DFT results

Formula & Symmetry & System & Method & Remark & Calculated band gap [eV] & lab value \\
\hline
hafnium(IV) oxide (HfO$_{2}$) & Pbca & under biaxial strain of +2.4% in the (001) plane, other dimensions fixed & PBE & - & 3.97 & unstrained HfO2 (P21/c): band gap 5.9 eV \\
FeSi-type ruthenium monosilicide & P2$_{1}$3 & - & rev-vdW-DF2 & - & 0.23 & band gap 0.31 eV (activated resistivity) \\
Al$_{3}$BN$_{4}$ & P-43m & - & PBE0 & - & 5.31 & - \\
Ge$_{2}$ZrTiO$_{6}$ & I4mm & P = 10 GPa & LDA & - & 1.39 & - \\
trigonal CdI$_4$Pb & P3m1 & - & LDA (VWN) & - & 1.76 & - \\
wurtzite AlSb & P63mc & +2.25% biaxial strain in the (0001) plane, other dimensions held & HSE06@PBE & - & 1.34 & unstrained AlSb (phase not stated): band gap 1.6 eV (indirect, approximate absorption edge, optical absorption) \\
ω-zirconium & - & - & PBE+SOC & - & 0.00 & band gap 0 eV (ω, a metal, no gap) \\
zinc telluride (ZnTe) & - & - & PBE+D3(BJ) & - & 1.28 & band gap 2.26 eV (298 K) \\
antifluorite rubidium(I) oxide & - & - & PBE & - & 1.56 & - \\
HfZrTiSiO$_{8}$ & I-4m2 & under biaxial strain of +1.6% in the (001) plane, other dimensions fixed & PBE & - & 3.59 & - \\
HfTa$_{3}$Si$_{3}$Ge & Pm & - & PBE & - & 0.00 & - \\
hafnium oxide Hf$_{3}$O & P312 & in the unit cell of Ti$_{3}$O & PBEsol & - & 0.00 & - \\
iron cobalt boride FeCoB & Amm2 & uniaxially strained by -1.5% along [100] & PBE & - & 0.00 & - \\
ordered Cs$_{0.75}$Rb$_{0.25}$Cl & Cmmm & +1% (001) biaxial strain & HSE06@PBE & - & 6.12 & - \\
NiAs-type molybdenum mononitride & P6$_{3}$/mmc & +1.5% (0001) biaxial strain & vdW-DF-cx & - & 0.00 & unstrained MoN (hexagonal, ordered, P63mc): band gap 0 eV (a metal, no gap) \\
indium gallium aluminum oxide In$_{2}$GaAlO$_{6}$ & P-6m2 & - & rSCAN & - & 2.16 & - \\
ordered WS$_{0.5}$Se$_{1.5}$ & P2/m & -1% (001) biaxial strain & TASK & - & 1.17 & - \\
ordered RuGe$_{0.75}$Si$_{0.25}$ & R3 & - & HSE06 & doubtful: the step to a band edge, which was taken from another method's bands, may not hold here & 0.58 & - \\
barium lead zirconium oxide BaPbZr$_{2}$O$_{6}$ & P4/mmm & P = 5 GPa & LDA & - & 3.37 & - \\
hafnium(IV) carbide (HfC) & P6$_{3}$/mmc & in the unit cell of HfN & rSCAN & - & 0.00 & - \\
SiO2 & P3221 & at 9 GPa & PBE0@PBE & - & 8.89 & SiO2 (P3121) at ambient pressure: band gap 8.6 eV (XPS valence edge plus core-level electron energy loss onset) \\
La3LuO6 & R-3 & - & PBEsol & - & 3.59 & - \\
WSe2 & - & sheet, on the lattice of WS2 & rev-vdW-DF2 & - & 1.41 & - \\
AgCu2Cl3 & I-4m2 & - & GFN1-xTB (tight binding) & - & 1.65 & - \\